Simulation summary

- AuCoB2 (#38): GGA-PBE volume 10.3 Å³/atom
- Sn2Ni2Cu3Ag (#25), +0.75% [100] uniaxial strain: vdW-DF-C09 density of states within about 0.2 eV of the Fermi level 0.454 states/eV per atom
- GaBP2 (#115): r²SCAN volume 15.6 Å³/atom
- Bi2TiAlO6 (Amm2), +2% uniaxial strain along [010]: GGA-PBEsol longest distance from O to its first shell of neighbours 2.256 Å, mean transverse strain -0.527 %
- Ga4PN3 (P-43m): PBE+D3(BJ) lowest optical phonon at the zone centre (negative if imaginary) 160.8 cm⁻¹
- ScSb3SeTe5 (Pm): PET-OMat-S+D3(BJ) (machine-learned potential) energy of formation -0.44 eV/atom
- hexagonal dieuropium trioxide, lattice fixed to that of Pr2O3: GGA-PBEsol theoretical band gap 0.00 eV; vs observed: unstrained Eu2O3 (Ia-3): band gap = 4.5 eV
- Cu2NBr (#5): GGA-PBE (remark: without LO-TO splitting) top optical phonon 502 cm-1
- Al4CuRu (#11): PET-MAD-S 1.6 (machine-learned potential) volume 16.1 Å³/atom
- Rb2PtF6 (P-3m1), +0.75% shear strain between [11-20] and [1-100]: GGA-PBE lowest optical phonon at the zone centre (negative if imaginary) 49.89 cm⁻¹, mean electronic relative permittivity 2.328, long-wavelength refractive index (mean over directions) 1.526; vs observed: unstrained Rb2PtF6 (P-3m1): refractive index = 1.508 (single crystal, least principal value)
- Cu2AsF (#115): vdW-DF-cx energy of formation -0.36 eV/atom
- MgCdHf2O6 (R3), +2.25% shear strain between [0001] and [11-20]: GGA-PBE theoretical band gap 3.46 eV
- alpha-tungsten silicide, -2% [100] uniaxial strain: rev-vdW-DF2 volume 13.5 Å³/atom; vs observed: unstrained WSi2 (I4/mmm): volume = 13.48 Å³/atom (diffraction)
- iron palladium (#166), biaxial ε∥ = -2%, (10-10) plane: GGA-PBE lattice constant a 2.757 Å, lattice constant c 12.79 Å, density 9.799 g/cm³, mean distance to the nearest neighbour 2.648 Å, shortest distance from Fe to its first shell of neighbours 2.648 Å, longest distance from Fe to its first shell of neighbours 2.757 Å
- HfZrN2 (Pmmn), +2% biaxial strain in the (001) plane: GGA-PBEsol volume 11.9 Å³/atom
- AlIn2Te2S2 (#156), pressurized to 4.5 GPa: PBE+D3(BJ) volume 25.2 Å³/atom